DFT-LDA gives monoclinic Ni$_2$Cu$_3$Al$_3$ [C2/m] (biaxially strained by -1.5% in the (010) plane) a cell volume per atom of 12 Å³ per atom.

DFT-LDA gives a sheet of Mn4Se3Te a near-Fermi-level density of states (DOS, window half-width ≈ 0.2 eV) of 0.604 states/eV per atom, a spin polarization P close to the Fermi level of 27.27 % and a maximum spin magnetic moment on a single atom of 1.408 Bohr magnetons.

r2SCAN meta-GGA predicts that monoclinic SnSiO$_4$ [C2/m] has a calculated bandgap energy of 3.3 eV.

DFT (PBE) gives SiC [P3m1] a cell volume per atom of 10 Å³ per atom. When SiC (24-layer polytype, R3m) is measured, the volume is 10.37 Å³/atom (diffraction).

RPBE+D3 gives GeSiO4 [P21] (+1.6% uniaxial strain along [001]) (remark: doubtful) a hole effective mass (harmonic mean over directions) of 2.721 m_0.

AM05 predicts that Ti4CdAlC2 [P-6m2] (+0.8% biaxial strain in the (10-10) plane) has a near-Fermi-level density of states (DOS, window half-width ≈ 0.2 eV) of 0.512 states/eV per atom.

DFT (PBEsol) gives tetragonal SrZrB$_4$C$_4$ [P4/m] a calculated bandgap energy of 0.0 eV.

MACE-MPA-0 (machine-learned potential) predicts that FeCo7 [Cmm2] (+2% uniaxial strain along [010], other dimensions held) has a ΔE vs. the undeformed cell of 4.615 meV/atom and a uniaxial stress σ (positive in tension) of 6.490 GPa.

PBE+SOC predicts that a sheet of ZrSnSe4 (+1.6% biaxial strain in its plane) has a near-Fermi-level density of states (DOS, window half-width ≈ 0.2 eV) of 0.207 states/eV per atom.

DFT (PBE) predicts that orthorhombic Sr$_2$ZrO$_4$ [Pbam] (biaxially strained by -1% in the (010) plane) has a cell volume per atom of 15 Å³ per atom.

DFT (PBEsol) gives Mg3Pb [P63/mmc] a crystallographic density D$_x$ of 4.998 g cm⁻³, an average distance from each atom to its closest neighbor of 3.156 Å, a lattice constant a of 6.375 Å, a c lattice constant of 5.289 Å and an average distance from the Pb site to its 9 nearest neighbors of 3.204 Å.

CHGNet 0.3.0 (machine-learned potential) predicts that tetragonal MnFe$_4$ [I4/mmm] (biaxially strained by -1% in the (001) plane) has a ΔE vs. the undeformed cell of 0.139 meV/atom and an average of the two in-plane principal stresses (tension taken as positive) of -0.299 GPa.

DFT-LDA predicts that tetragonal TaGa$_3$ [I4/mmm] (biaxially strained by +1% in the (001) plane) has a near-Fermi-level density of states (DOS, window half-width ≈ 0.2 eV) of 0.194 states/eV per atom, a ΔE vs. the undeformed cell of 3.129 meV/atom and an average of the two in-plane principal stresses (tension taken as positive) of 3.386 GPa.

r2SCAN meta-GGA gives tetragonal ReGe$_2$ [I4/mmm] a wavenumber of the lowest-lying optical phonon at the Brillouin zone centre (negative if imaginary) of 152.3 cm⁻¹.

EAM (force field) predicts that orthorhombic Fe$_2$PtPd$_3$Ni$_2$ [Amm2] (+3.6% uniaxial deformation along [010], cell otherwise fixed) has a ΔE vs. the undeformed cell of 10.54 meV/atom and a uniaxial stress σ (positive in tension) of 7.041 GPa.

DFT (PBEsol) predicts that Sn2SSe [Cm] has a cell volume per atom of 25 Å³ per atom.